| Formula | Symmetry | Case | Functional | Remark | Result | measured |
|---|---|---|---|---|---|---|
| YCu₂Si | P6₃/mmc | - | DFT (r2SCAN) | - | formation energy from the elements -0.5 eV/atom | - |
| Sc₂PbTiO₆ | R3 | - | DFT (r2SCAN) | without LO-TO splitting | highest-frequency Γ mode without LO–TO splitting 685 cm-1 | - |
| ordered Cd₀.₂₅Zn₀.₇₅Se₀.₅Te₀.₅ | Pm | - | DFT-PBEsol | - | hole eff. mass (directional harmonic avg.) 0.175 m0 | - |
| Ca₂SiO₄ | C2/c | - | rigid-ion Morse (force field) | - | volume 13 Å³/atom | Ca2SiO4 (P21/c): volume = 12.38 Å³/atom (diffraction) |
| InB₃AsBi₃ | Amm2 | - | HISS | doubtful: the gap is so narrow that the bands may be inverted | effective mass of electrons 0.04 m0 | - |
| MgBiSe₂Br | C2/m | - | DFT-PBEsol | without LO-TO splitting | highest-frequency Γ mode without LO–TO splitting 284 cm-1 | - |
| Cs₃Au₃P₂ | R3̄m | uniaxial strain ∥ [112̄0]: +2.25% | DFT (r2SCAN) | - | minimum optical phonon frequency ω_min at the Γ point (imaginary modes negative) 30.49 cm-1 | - |
| CuPt-type In₀.₅Al₀.₅P | - | pressurized to 1.5 GPa | hybrid DFT (HSE06) | - | computed min. direct gap 2.543 eV | In0.5Al0.5P (alloy, F-43m): smallest direct gap = 2.61 eV (film, 6e+17 carriers per cm³, p-type cladding layer in laser structure, photoreflectance) |
| MgCd2HgTe4 | P3m1 | - | hybrid DFT (HSE06) | - | computed min. direct gap 1.141 eV | - |
| HfPt2S2Se4 | C2/m | - | SCAN+rVV10 | doubtful | effective mass of electrons 0.72 m0 | - |
| HfZrRh2As2 | P-4m2 | - | BEEF-vdW | - | formation energy from the elements -0.9 eV/atom | - |
| MgTeO₄ | I4̄ | using the MgSeO₄ cell parameters | DFT (r2SCAN) | - | computed energy band gap 3.7 eV | - |
| RuPt3 | Pmmm | - | r²SCAN+rVV10 | - | computed energy band gap 0.0 eV | - |
| ordered Mg₀.₂₅Hg₀.₇₅Se₀.₂₅Te₀.₇₅ | R3m | - | SOGGA | - | elastic tensor component C44 10.64 GPa; Poisson's ratio from the Hill-averaged bulk and shear moduli 0.368; longitudinal acoustic velocity (polycrystalline average) 2.933 km/s; aggregate shear-wave velocity VS 1.341 km/s; Debye characteristic temperature from elastic data 141.1 K | - |
| AgAlO2 | Pna21 | - | hybrid DFT (HSE06) | - | computed min. direct gap 2.604 eV | - |
| RuRh₇ | Fm3̄m | - | DFT (r2SCAN) | - | formation energy from the elements 0.0 eV/atom | - |
| CdO | I4/m | uniaxial strain ∥ [100]: +2.4% | PET-OMAD-S (machine-learned potential) | - | minimum optical phonon frequency ω_min at the Γ point (imaginary modes negative) 38.99 cm-1 | - |
| ordered Ta₀.₅Nb₀.₅Mo₃ | P4/mmm | - | hybrid DFT (HSE06) | without LO-TO splitting | highest-frequency Γ mode without LO–TO splitting 272 cm-1 | - |
| AgIn2PS2 | I-4m2 | - | DFT (r2SCAN) | - | computed min. direct gap 0.591 eV | - |
| MgRuPdIn | F4̄3m | - | PET-OMat-S (machine-learned potential) | - | volume 16 Å³/atom | - |
| BaZn₃O₄ | Cmmm | - | hybrid DFT (HSE06) | - | computed min. direct gap 1.810 eV | - |
| CaZnGa₂Al | I4̄m2 | +3% (001) biaxial strain | r²SCAN+SOC | - | volume 20 Å³/atom | - |
| Mo₆RuCo | Pm3̄ | using the V₆RuCo cell parameters | DFT-PBEsol | doubtful | ρ(300 K) 54 uOhm cm | - |
| rhombohedral graphite (C) | - | uniaxially strained by +2% along [112̄0], zero transverse strain | r²SCAN+rVV10 | - | strain energy per atom 11.63 meV atom⁻¹; uniaxial stress σ (positive in tension) 20.96 GPa | - |
| zinc-blende Sn₀.₅Ge₀.₅ | - | -2.25% (110) biaxial strain, out-of-plane dimension fixed | DFT (r2SCAN) | - | mean NN distance 2.606 Å; min. Ge–1NN distance 2.606 Å; longest Ge–neighbour distance in the first coordination sphere 2.621 Å | - |
| RbRhO₂ | R3̄m | - | DFT-PBEsol | - | isotropic shear modulus μ (Hill approximation) 73.08 GPa; Young's modulus (Voigt–Reuss–Hill average) 184.3 GPa; elastic tensor component C11 276.4 GPa; elastic tensor component C12 77.27 GPa; elastic tensor component C13 69.93 GPa | - |
| Ga3AlPSb3 | Amm2 | - | TASK | - | effective mass of electrons 0.06 m0 | - |
| AlSbO4 | P21/c | - | DFT (r2SCAN) | without LO-TO splitting | highest-frequency Γ mode without LO–TO splitting 823 cm-1 | - |
| Ba₂LaRuO₆ | R3̄ | uniaxial strain ∥ [112̄0]: -2% | WC | not the ground state | highest spin magnetic moment among all atomic sites 1.856 μB | unstrained Ba2LaRuO6 (P-1): ordered moment = 1.96 μB (powder, for Ru, neutron diffraction) |
| BaCaCu | P4/nmm | - | PET-OMAD-S (machine-learned potential) | - | bulk modulus 21 GPa | - |
| low-cristobalite AlPO₄ | C222₁ | - | DFT (LDA) | - | computed min. direct gap 5.528 eV | - |
| ScPb | Cmcm | - | HISS | - | volume 25 Å³/atom | - |